Q: What does r2SCAN give for tetragonal Fe3Pt12Al (space group #123) ((001) biaxial strain, ε = +1.5%)?
A: The net magnetization is 0.33 μ_B/atom.

Task: estimate the SCAN+rVV10 result for hexagonal Mn2Sn (space group #189) (lattice fixed to that of Mn2Ge).
Answer: net magnetization 1.98 μ_B/atom
When unstrained Mn2Sn (P63/mmc) is measured, the saturation moment per atom is 0.9 μB.

Task: estimate the rev-vdW-DF2+SOC result for hexagonal VTe2 (space group #186).
Answer: net magnetization 0.26 μ_B/atom

Q: What does PBEsol give for trigonal MgMoF6 (space group #163) ((0001) biaxial strain, ε = -1.6%)?
A: The net magnetization is 0.25 μ_B/atom.

Task: estimate the LDA result for tetragonal MnCo2Pt9 (space group #123).
Answer: net magnetization 0.80 μ_B/atom

Task: estimate the PBEsol+SOC result for tetragonal EuSe2 (space group #129).
Answer: net magnetization 2.10 μ_B/atom
Experiment gives EuSe2 (tetragonal, I4/mcm) a saturation moment per atom of 2.333 μB (single crystal, in a saturating field, 2 K, isothermal magnetisation).

Task: estimate the HISS result for tetragonal HfAuMn (space group #107) (lattice fixed to that of HfPdMn).
Answer: net magnetization 0.00 μ_B/atom

Task: estimate the HSE06 result for orthorhombic MnFe3Co2Pt4 (space group #25) (lattice fixed to that of MnFe3Co2Ni4).
Answer: net magnetization 1.87 μ_B/atom

Q: What does HSE06 give for tetragonal Mo2FeGaN (space group #123) (lattice fixed to that of Cr2FeGaN)?
A: The net magnetization is 0.27 μ_B/atom.

Task: estimate the TM result for trigonal Pb3MnBi2O9 (space group #164).
Answer: net magnetization 0.21 μ_B/atom

Q: What does HSE06 give for tetragonal Sc6Ru4FeCo (space group #123) (+3% strain along the [100] axis, no transverse cell relaxation)?
A: The net magnetization is 0.27 μ_B/atom.

Task: estimate the WC result for Mn2FePdNi2 (space group P3m1).
Answer: net magnetization 1.91 μ_B/atom

Q: What does HSE12s give for B2 CoFe (space group #221)?
A: The net magnetization is 2.50 μ_B/atom.
In the lab, it shows a saturation moment per atom of 2.5 μB (0 K).

Task: estimate the r2SCAN+rVV10 result for monoclinic Mo2VS6 (space group #12).
Answer: net magnetization 0.07 μ_B/atom

Task: estimate the LDA result for cubic MnCo2Sn (space group #225) ([110] axis strained uniaxially by +3%).
Answer: net magnetization 1.25 μ_B/atom
Measurements on unstrained MnCo2Sn (Fm-3m) find a saturation moment per atom of 1.27 μB.

Q: What does LDA give for orthorhombic CoNi4Cu3 (space group #65) (lattice fixed to that of CoNi4Ag3)?
A: The net magnetization is 0.48 μ_B/atom.

Q: What does GAM give for tetragonal MnCu4Al5 (space group #123)?
A: The net magnetization is 0.23 μ_B/atom.

Task: estimate the LDA result for hexagonal VCrPt6 (space group #187).
Answer: net magnetization 0.28 μ_B/atom

Task: estimate the r2SCAN result for cubic NpP (space group #225).
Answer: net magnetization 1.91 μ_B/atom

Q: What does PBEsol give for Fe7Sn (space group I4/mmm) (-3% uniaxial strain along [001])?
A: The net magnetization is 1.95 μ_B/atom.

Q: What does HSE06 give for hexagonal DyCo3B2 (space group #191)?
A: The net magnetization is 1.03 μ_B/atom.
Experiment gives it a saturation moment per atom of 1.267 μB (5 K, SQUID magnetometry).

Q: What does PBEsol give for monoclinic MnNi2 (space group #12) (+2.25% strain along the [010] axis, no transverse cell relaxation)?
A: The net magnetization is 0.00 μ_B/atom.

Q: What does TM give for cubic CoPd7 (space group #225) (lattice fixed to that of CoFe7)?
A: The net magnetization is 0.47 μ_B/atom.

Task: estimate the r2SCAN result for monoclinic Pb2V3O8 (space group #12) (lattice fixed to that of Pb2Ti3O8).
Answer: net magnetization 0.23 μ_B/atom